{"compound": "V3Fe", "space_group": "Pm-3n, cubic", "method": "hybrid DFT (HSE06)", "average volume per atom [Å3/atom]": 12}
{"compound": "Na5H4Cl", "space_group": "Immm, orthorhombic", "method": "DFT (r2SCAN)", "average volume per atom [Å3/atom]": 16}
{"compound": "SrAuCuGe2", "space_group": "I-4m2, tetragonal", "system": "+1.5% equibiaxial strain in (001)", "method": "MS-B86bl", "average volume per atom [Å3/atom]": 20}
{"compound": "BaMgCu", "space_group": "P4/nmm, tetragonal", "method": "DFT (LDA)", "remark": "doubtful: it relaxed to a cell whose proportions differ from the given one's by over 8%", "average volume per atom [Å3/atom]": 26}
{"compound": "Sn3Si4C3", "space_group": "R3m, rhombohedral", "system": "+3% equibiaxial strain in (0001)", "method": "DFT (r2SCAN)", "average volume per atom [Å3/atom]": 19}
{"compound": "ordered In0.2Ga0.8P0.6Sb0.4", "space_group": "R3m, rhombohedral", "system": "+1.5% equibiaxial strain in (0001)", "method": "hybrid DFT (HSE06)", "average volume per atom [Å3/atom]": 25}
{"compound": "LiAgCl2", "space_group": "P-4m2, tetragonal", "method": "AM05", "average volume per atom [Å3/atom]": 23}
{"compound": "TiPtRu2", "space_group": "P4/mmm, tetragonal", "method": "PET-OMat-S (machine-learned potential)", "average volume per atom [Å3/atom]": 15}
{"compound": "Nb2Co2NiAl", "space_group": "P2/m", "method": "DFT (r2SCAN)", "average volume per atom [Å3/atom]": 13}
{"compound": "Au2CuSn", "space_group": "R3m, rhombohedral", "system": "-1.5% equibiaxial strain in (10-10)", "method": "r²SCAN+D3(BJ)-ATM", "average volume per atom [Å3/atom]": 19}
{"compound": "MgBeZnTe3", "space_group": "P3m1, trigonal", "method": "hybrid DFT (HSE06)", "average volume per atom [Å3/atom]": 28}
{"compound": "CsLi2Cl3", "space_group": "P-4m2, tetragonal", "method": "MS0", "average volume per atom [Å3/atom]": 25}
{"compound": "Zr2N", "space_group": "P-31m", "method": "DFT-PBEsol", "average volume per atom [Å3/atom]": 16}
{"compound": "AuAg", "space_group": "P4/nmm, tetragonal", "method": "DFT (r2SCAN)", "average volume per atom [Å3/atom]": 17}
{"compound": "WOI4", "space_group": "I4/m, tetragonal", "method": "r²SCAN+rVV10", "average volume per atom [Å3/atom]": 31}
{"compound": "NbMo2", "space_group": "Cmcm", "system": "at 4 GPa", "method": "TM", "average volume per atom [Å3/atom]": 16}
{"compound": "ordered InAs0.8Sb0.2", "space_group": "R3m, rhombohedral", "method": "hybrid DFT (HSE06)", "average volume per atom [Å3/atom]": 30}
{"compound": "RuN2", "space_group": "Pnnm", "system": "+4.5% uniaxial strain along [001]", "method": "DFT (r2SCAN)", "average volume per atom [Å3/atom]": 9}
{"compound": "ordered In0.25Ga0.75Te0.75Se0.25", "space_group": "P3m1, trigonal", "system": "+0.75% equibiaxial strain in (0001)", "method": "r²SCAN+D3(BJ)", "average volume per atom [Å3/atom]": 31}
{"compound": "γ''-NbNi3", "space_group": "I4/mmm, tetragonal", "system": "ε_[001] = +2%, uniaxial", "method": "DFT (LDA)", "average volume per atom [Å3/atom]": 12, "observed": "unstrained NbNi3 (I4/mmm): volume 12.14 Å³/atom (diffraction)"}
{"compound": "kesterite copper zinc tin selenide", "space_group": "I-4, tetragonal", "system": "-1% equibiaxial strain in (001)", "method": "PET-MAD-S 1.6 (machine-learned potential)", "average volume per atom [Å3/atom]": 23, "observed": "unstrained Cu2ZnSnSe4 (I-42m): volume 22.93 Å³/atom (diffraction)"}
{"compound": "IrIn", "space_group": "Pm-3m, cubic", "method": "optB88-vdW", "average volume per atom [Å3/atom]": 17}
{"compound": "Sc6AsP2S3", "space_group": "C2/m", "method": "DFT-PBEsol", "average volume per atom [Å3/atom]": 18}
{"compound": "TiZrSi2", "space_group": "C2/m", "method": "DFT-PBEsol", "average volume per atom [Å3/atom]": 16}
{"compound": "SnSi6C", "space_group": "P-42m", "system": "+1.2% biaxial strain in the (001) plane", "method": "MACE-MPA-0 (machine-learned potential)", "average volume per atom [Å3/atom]": 19}
{"compound": "TaV3Ga2C2", "space_group": "P3m1, trigonal", "method": "hybrid DFT (HSE06)", "average volume per atom [Å3/atom]": 12}
{"compound": "Al6P2AsSb3", "space_group": "P3m1, trigonal", "method": "DFT-PBEsol", "average volume per atom [Å3/atom]": 25}
{"compound": "In3B2AsSb4", "space_group": "R3m, rhombohedral", "method": "SG4", "average volume per atom [Å3/atom]": 26}
{"compound": "CoAl7", "space_group": "Fm-3m, cubic", "method": "DFT-PBEsol", "average volume per atom [Å3/atom]": 15}
{"compound": "Mn2Pb", "space_group": "P6_3/mmc, hexagonal", "method": "DFT (r2SCAN)", "remark": "doubtful", "average volume per atom [Å3/atom]": 19}
{"compound": "ordered K2S0.5Te0.5", "space_group": "R-3m, rhombohedral", "method": "PBEsol0", "average volume per atom [Å3/atom]": 38}
{"compound": "Mo2RhCo", "space_group": "Pmmm, orthorhombic", "system": "ε_[001] = +1.2%, uniaxial", "method": "hybrid DFT (HSE06)", "average volume per atom [Å3/atom]": 13}